At the r2SCAN meta-GGA level, Cu4KSe3 (P4/mmm, no. 123) (-1.2% uniaxial strain along [100]) shows a lattice parameter c of 9.944 Å, a crystal density of 5.697 g/cm3, an avg. NN distance rNN of 2.553 Å, a distance from copper to the closest atom in its first coordination shell of 2.410 Å, a maximum first-shell Cu–neighbour separation r_max of 2.788 Å and a mean transverse normal strain of 0.363 %. Experimentally, unstrained Cu4KSe3 (P4/mmm) has a = 4.018, c = 9.72 Å.
According to GGA-PBEsol, Ru2LaKO6 (P4/mmm, no. 123) (-1% biaxial strain in the (100) plane) has a lattice parameter c of 7.563 Å, a crystal density of 6.710 g/cm3, an avg. NN distance rNN of 2.080 Å, a distance from potassium to the closest atom in its first coordination shell of 2.791 Å, a maximum first-shell K–neighbour separation r_max of 2.897 Å and an out-of-plane strain ε⊥ for the (100) orientation of 0.889 %.
At the GGA-PBEsol level, BiLi4Ag2Sb (P4/nmm, no. 129) (+1% uniaxial strain along [100]) shows a lattice parameter c of 15.01 Å, a crystal density of 6.703 g/cm3, an avg. NN distance rNN of 2.854 Å, a distance from bismuth to the closest atom in its first coordination shell of 2.901 Å, a maximum first-shell Bi–neighbour separation r_max of 3.079 Å and a mean transverse normal strain of -0.346 %.
According to GGA-PBE, AgSr2O4 (I4/mmm, no. 139) (+1% uniaxial strain along [100]) has a lattice parameter c of 12.44 Å, a crystal density of 5.472 g/cm3, an avg. NN distance rNN of 2.157 Å, a distance from strontium to the closest atom in its first coordination shell of 2.419 Å, a maximum first-shell Sr–neighbour separation r_max of 2.925 Å and a mean transverse normal strain of -0.171 %.
According to GGA-PBE, MgHg4SeTe4 (I-4, no. 82) (+1.5% uniaxial strain along [110]) has a lattice parameter c of 6.488 Å, a crystal density of 6.693 g/cm3, an avg. NN distance rNN of 2.779 Å, a distance from magnesium to the closest atom in its first coordination shell of 2.816 Å, a maximum first-shell Mg–neighbour separation r_max of 2.821 Å and a mean transverse normal strain of -0.555 %.
According to GGA-PBEsol, Ag2BaAs2 (I4/mmm, no. 139) (+3% uniaxial strain along [100]) has a lattice parameter c of 11.01 Å, a crystal density of 7.288 g/cm3, an avg. NN distance rNN of 2.810 Å, a distance from arsenic to the closest atom in its first coordination shell of 2.604 Å, a maximum first-shell As–neighbour separation r_max of 2.724 Å and a mean transverse normal strain of -0.883 %. Experiment gives unstrained Ag2BaAs2 (I4/mmm) a = 4.603, c = 10.867 Å (295 K, diffraction).
According to GGA-PBEsol, NiCoSi4 (R-3m, no. 166) (+1% biaxial strain in the (10-10) plane) has a lattice parameter c of 18.67 Å, a crystal density of 4.975 g/cm3, an avg. NN distance rNN of 2.298 Å, a distance from cobalt to the closest atom in its first coordination shell of 2.290 Å, a maximum first-shell Co–neighbour separation r_max of 2.308 Å and an out-of-plane strain ε⊥ for the (10-10) orientation of -0.843 %.
According to GGA-PBE, Mg3ZnS2Se2 (I4/mmm) (+1.5% uniaxial strain along [100]) has a lattice parameter c of 10.69 Å, a crystal density of 3.900 g/cm3, an avg. NN distance rNN of 2.648 Å, a distance from selenium to the closest atom in its first coordination shell of 2.654 Å, a maximum first-shell Se–neighbour separation r_max of 2.704 Å and a mean transverse normal strain of -0.369 %.
According to PBE+D3(BJ), Bi3InS3Se3 (R3m) (-2% biaxial strain in the (001) plane) has a lattice parameter c of 56.53 Å, a crystal density of 6.996 g/cm3, an avg. NN distance rNN of 2.770 Å, a distance from bismuth to the closest atom in its first coordination shell of 2.717 Å, a maximum first-shell Bi–neighbour separation r_max of 3.050 Å and an out-of-plane strain ε⊥ for the (001) orientation of 2.152 %.
At the GGA-PBEsol level, FeMnBa2O6 (P4/mmm, no. 123) (-2.4% uniaxial strain along [100]) shows a lattice parameter c of 7.874 Å, a crystal density of 6.790 g/cm3, an avg. NN distance rNN of 2.095 Å, a distance from oxygen to the closest atom in its first coordination shell of 1.903 Å, a maximum first-shell O–neighbour separation r_max of 1.969 Å and a mean transverse normal strain of 0.803 %.
At the r2SCAN meta-GGA level, Hf2CN (R-3m, no. 166) (+2% biaxial strain in the (11-20) plane) shows a lattice parameter c of 16.18 Å, a crystal density of 12.89 g/cm3, an avg. NN distance rNN of 2.293 Å, a distance from carbon to the closest atom in its first coordination shell of 2.287 Å, a maximum first-shell C–neighbour separation r_max of 2.311 Å and an out-of-plane strain ε⊥ for the (11-20) orientation of -0.964 %.
At the GGA-PBEsol level, Mg2Ge2N3Cl3 (R3, no. 146) (+1.2% biaxial strain in the (10-10) plane) shows a lattice parameter c of 17.48 Å, a crystal density of 3.689 g/cm3, an avg. NN distance rNN of 2.109 Å, a distance from magnesium to the closest atom in its first coordination shell of 2.117 Å, a maximum first-shell Mg–neighbour separation r_max of 2.611 Å and an out-of-plane strain ε⊥ for the (10-10) orientation of -0.594 %.
According to r2SCAN meta-GGA, Ir3La (R-3m, no. 166) (+1% uniaxial strain along [1-100]) has a lattice parameter c of 26.58 Å and a crystal density of 15.95 g/cm3. Experimentally, unstrained Ir3La (rhombohedral PuNi3 type, R-3m) has a = 5.32, c = 26.34 Å (hexagonal setting, diffraction).
According to rev-vdW-DF2, InBN2 (P-62m, no. 189) (remark: doubtful) has a lattice parameter c of 6.239 Å.
At the GGA-PBEsol level, SnGeSeTe (P4mm, no. 99) (-1.5% uniaxial strain along [100]) shows a lattice parameter c of 6.151 Å, a crystal density of 6.165 g/cm3, an avg. NN distance rNN of 2.767 Å, a distance from tellurium to the closest atom in its first coordination shell of 2.973 Å, a maximum first-shell Te–neighbour separation r_max of 3.128 Å and a mean transverse normal strain of 0.463 %.
At the DFT-LDA level, Be2PbGe2 (P4/nmm, no. 129) (+4.5% uniaxial strain along [100]) shows a lattice parameter c of 9.891 Å, a crystal density of 7.497 g/cm3, an avg. NN distance rNN of 2.493 Å, a distance from lead to the closest atom in its first coordination shell of 3.076 Å, a maximum first-shell Pb–neighbour separation r_max of 3.345 Å and a mean transverse normal strain of -1.616 %.
According to GGA-PBEsol, SnSi4C5 (R3m) (+0.75% biaxial strain in the (10-10) plane) has a lattice parameter c of 39.50 Å, a crystal density of 4.190 g/cm3, an avg. NN distance rNN of 1.911 Å, a distance from carbon to the closest atom in its first coordination shell of 1.860 Å, a maximum first-shell C–neighbour separation r_max of 2.059 Å and an out-of-plane strain ε⊥ for the (10-10) orientation of -0.286 %.
According to GGA-PBEsol, TaHf4C5 (R-3m, no. 166) (+2% biaxial strain in the (10-10) plane) has a lattice parameter c of 40.41 Å, a crystal density of 12.91 g/cm3, an avg. NN distance rNN of 2.274 Å, a distance from hafnium to the closest atom in its first coordination shell of 2.282 Å, a maximum first-shell Hf–neighbour separation r_max of 2.347 Å and an out-of-plane strain ε⊥ for the (10-10) orientation of -0.986 %.
At the GGA-PBEsol level, AgCuAl2 (P4mm) (+1.5% uniaxial strain along [100]) shows a lattice parameter c of 7.492 Å, a crystal density of 6.276 g/cm3, an avg. NN distance rNN of 2.659 Å, a distance from silver to the closest atom in its first coordination shell of 2.744 Å, a maximum first-shell Ag–neighbour separation r_max of 2.843 Å and a mean transverse normal strain of -0.569 %.
According to GGA-PBEsol, Ag2PtCeMg4 (R-3m, no. 166) (-1% uniaxial strain along [11-20]) has a lattice parameter c of 26.36 Å, a crystal density of 6.595 g/cm3, an avg. NN distance rNN of 2.729 Å, a distance from platinum to the closest atom in its first coordination shell of 2.556 Å, a maximum first-shell Pt–neighbour separation r_max of 2.792 Å and a mean transverse normal strain of 0.407 %.
At the r2SCAN meta-GGA level, ZrHfCaBaO6 (I-4, no. 82) (+0.5% biaxial strain in the (100) plane) shows a lattice parameter c of 8.386 Å, a crystal density of 6.492 g/cm3, an avg. NN distance rNN of 2.192 Å, a distance from hafnium to the closest atom in its first coordination shell of 2.078 Å, a maximum first-shell Hf–neighbour separation r_max of 2.085 Å and an out-of-plane strain ε⊥ for the (100) orientation of -0.374 %.
At the GGA-PBEsol level, TaLuO4 (P-4m2, no. 115) (remark: doubtful) shows a lattice parameter c of 5.226 Å, an avg. NN distance rNN of 2.067 Å and a maximum first-shell O–neighbour separation r_max of 2.537 Å.
According to DFT-LDA, HfWN2 (P-6m2) (+1% biaxial strain in the (10-10) plane) has a lattice parameter c of 5.862 Å, a crystal density of 15.12 g/cm3, an avg. NN distance rNN of 2.176 Å, a distance from hafnium to the closest atom in its first coordination shell of 2.312 Å, a maximum first-shell Hf–neighbour separation r_max of 2.327 Å and an out-of-plane strain ε⊥ for the (10-10) orientation of -0.584 %.
At the GGA-PBEsol level, AlSc2Ga3PN5 (P3, no. 143) (+4.5% biaxial strain in the (11-20) plane) shows a lattice parameter c of 5.568 Å, a crystal density of 4.231 g/cm3, an avg. NN distance rNN of 2.012 Å, a distance from phosphorus to the closest atom in its first coordination shell of 2.349 Å, a maximum first-shell P–neighbour separation r_max of 2.804 Å and an out-of-plane strain ε⊥ for the (11-20) orientation of -3.475 %.
At the GGA-PBE level, Nb2O5 (C2/m, no. 12) (remark: doubtful) shows a lattice parameter c of 5.815 Å.
According to GGA-PBE, RuTiBa2O6 (P4/mmm, no. 123) (+1% biaxial strain in the (100) plane) has a lattice parameter c of 8.199 Å, a crystal density of 6.506 g/cm3, an avg. NN distance rNN of 2.175 Å, a distance from titanium to the closest atom in its first coordination shell of 1.992 Å, a maximum first-shell Ti–neighbour separation r_max of 2.030 Å and an out-of-plane strain ε⊥ for the (100) orientation of -0.852 %.
According to GGA-PBE, TiTa3NbC5 (R3m) (+0.75% biaxial strain in the (10-10) plane) has a lattice parameter c of 38.79 Å, a crystal density of 11.07 g/cm3, an avg. NN distance rNN of 2.221 Å, a distance from carbon to the closest atom in its first coordination shell of 2.194 Å, a maximum first-shell C–neighbour separation r_max of 2.259 Å and an out-of-plane strain ε⊥ for the (10-10) orientation of -0.456 %.
At the GGA-PBE level, Nb2LiNaO6 (R3, no. 146) (+0.5% biaxial strain in the (10-10) plane) shows a lattice parameter c of 14.07 Å, a crystal density of 4.372 g/cm3, an avg. NN distance rNN of 1.957 Å, a distance from lithium to the closest atom in its first coordination shell of 2.164 Å, a maximum first-shell Li–neighbour separation r_max of 2.323 Å and an out-of-plane strain ε⊥ for the (10-10) orientation of -0.312 %.
According to GGA-PBE, SrHfNi2Ga2 (Imm2) (at 0.5 GPa) has a lattice parameter c of 7.342 Å, a crystal density of 7.632 g/cm3 and an avg. NN distance rNN of 2.581 Å.
According to GGA-PBE, Sn3PO4F3 (R3) (+0.8% uniaxial strain along [1-100]) has a lattice parameter c of 4.718 Å, a crystal density of 4.052 g/cm3, an avg. NN distance rNN of 1.865 Å, a distance from fluorine to the closest atom in its first coordination shell of 2.120 Å, a maximum first-shell F–neighbour separation r_max of 2.333 Å and a mean transverse normal strain of -0.127 %. Measurements on unstrained Sn3PO4F3 (R3) find a = 11.854, c = 4.627 Å (single crystal, 295 K, single-crystal X-ray diffraction).
At the GGA-PBE level, RuCo2NiSi8 (R3m) (-2% biaxial strain in the (10-10) plane) shows a lattice parameter c of 37.90 Å, a crystal density of 5.242 g/cm3, an avg. NN distance rNN of 2.299 Å, a distance from silicon to the closest atom in its first coordination shell of 2.241 Å, a maximum first-shell Si–neighbour separation r_max of 2.809 Å and an out-of-plane strain ε⊥ for the (10-10) orientation of 2.352 %.
At the rev-vdW-DF2 level, PbO (Pmn21, no. 31) (remark: doubtful) shows a lattice parameter c of 3.571 Å.